Computed values

r²SCAN+rVV10 gives V₂OTeI₂ [Pmm2] a density of states within about 0.2 eV of the Fermi level of 0.909 states/eV per atom.
DFT (PBEsol) predicts that BaSc₂ZrS₄ [C2/m] has a density of states within about 0.2 eV of the Fermi level of 0.399 states/eV per atom.
r2SCAN meta-GGA predicts that β-strontium disilicide [I4₁/amd] has a density of states within about 0.2 eV of the Fermi level of 0.272 states/eV per atom, a shear modulus (Hill average) of 39.52 GPa, a Young's modulus (Hill average) of 96.53 GPa, an energy relative to the P4332 structure of 11.93 meV/atom, a Poisson's ratio (Hill average) of 0.221 and a longitudinal speed of sound in a polycrystal of 5.623 km/s.
DFT (PBE) predicts that Pb₂Ag₂CTe [P-6m2] has a density of states within about 0.2 eV of the Fermi level of 0.272 states/eV per atom.
LAK predicts that In₂S₂Te [I4/mmm] has a density of states within about 0.2 eV of the Fermi level of 0.773 states/eV per atom.
r2SCAN meta-GGA gives an isolated sheet of Sn₂W₂S₄Te₃Se a density of states within about 0.2 eV of the Fermi level of 0.321 states/eV per atom.
DFT-LDA gives Ge2NbSbTe5 [P3m1] a density of states within about 0.2 eV of the Fermi level of 0.655 states/eV per atom.
LAK predicts that HfWO4 [Cmmm] (on the lattice of HfVO4) has a density of states within about 0.2 eV of the Fermi level of 0.695 states/eV per atom.
DFT-LDA predicts that HfPdTe4 [P-3m1] has a density of states within about 0.2 eV of the Fermi level of 0.328 states/eV per atom.
r²SCAN+D3(BJ) predicts that HfTi₄N₅ [R-3m] (-0.75% uniaxial strain along [11-20]) has a density of states within about 0.2 eV of the Fermi level of 0.406 states/eV per atom.
In the lab, BiNiO3 (P-1) shows an ordered moment of 1.76 μB (for Ni, 5 K, neutron powder diffraction). DFT (PBE) predicts that BiNiO3 [R3c] has a density of states within about 0.2 eV of the Fermi level of 0.369 states/eV per atom, a spin polarisation near the Fermi level of 3.39 % and a largest spin moment on one atom of 0.546 μB.
rSCAN gives Ta2NbSi6 [C222] (-2% biaxial strain in the (001) plane) a density of states within about 0.2 eV of the Fermi level of 0.340 states/eV per atom.
r2SCAN meta-GGA predicts that GeBiGaSe4 [I-4m2] has a density of states within about 0.2 eV of the Fermi level of 0.130 states/eV per atom.
DFT-LDA gives PtCu [Amm2] a density of states within about 0.2 eV of the Fermi level of 0.773 states/eV per atom and a mean Fermi velocity of 4.733 10⁵ m/s.
rev-vdW-DF2 predicts that ScBP₂ [P-3m1] has a density of states within about 0.2 eV of the Fermi level of 0.261 states/eV per atom.
PW91 gives HfTaNi₆ [P-6m2] a density of states within about 0.2 eV of the Fermi level of 0.462 states/eV per atom.
r2SCAN meta-GGA predicts that HgZnGaSb₂ [P2/m] (at 8 GPa) has a density of states within about 0.2 eV of the Fermi level of 0.369 states/eV per atom.
WC predicts that Co₃Ag [Imm2] has a density of states within about 0.2 eV of the Fermi level of 0.872 states/eV per atom, a spin polarisation near the Fermi level of -61.76 % and a largest spin moment on one atom of 1.710 μB.
rSCAN gives 1T-platinum ditelluride a density of states within about 0.2 eV of the Fermi level of 0.392 states/eV per atom.
LDA (VWN) predicts that WTaSe2Te2 [P3m1] (at 8 GPa) has a density of states within about 0.2 eV of the Fermi level of 0.610 states/eV per atom.
DFT-LDA gives La2TiGaO6 [P4/mmm] a density of states within about 0.2 eV of the Fermi level of 0.414 states/eV per atom.
DFT (PBEsol) predicts that Ti₄AlSi₃ [Pm] (-2.4% biaxial strain in the (010) plane, other dimensions held) has a density of states within about 0.2 eV of the Fermi level of 0.498 states/eV per atom, an energy relative to the unstrained cell of 19.41 meV/atom and a mean in-plane stress, positive in tension of -8.807 GPa.
rSCAN gives WMoIrAg [Pmm2] a density of states within about 0.2 eV of the Fermi level of 0.635 states/eV per atom and a mean Fermi velocity of 4.212 10⁵ m/s.
DFT (PBE) gives hcp Rh [P63/mmc] a density of states within about 0.2 eV of the Fermi level of 1.747 states/eV per atom.